Simulation summary

Compound, Symmetry, Theory, V/N [Å3/atom], lab value
Al₂AsP, "P2₁/m, monoclinic", LAK, 22.9, -
Na₃SI, "Pm3̄m, cubic", DFT-PBE, 30.1, -
Cd4SSeTe2, Cm, DFT-PBEsol, 30.2, -
aragonite-type PbCO₃, -, DFT-PBE, 14.1, volume 13.50 Å³/atom (diffraction)
BiSbTe₃, "P2/m, monoclinic", PBE+D3, 34.1, -
rock-salt HfC, "Fm3̄m, cubic", DFT (LDA), 12.0, -
Mg₂ZnO₃, "C2/m, monoclinic", rigid-ion Morse (force field), 9.4, -
InSn₃, "I4/mmm, tetragonal", DFT-r2SCAN, 27.0, -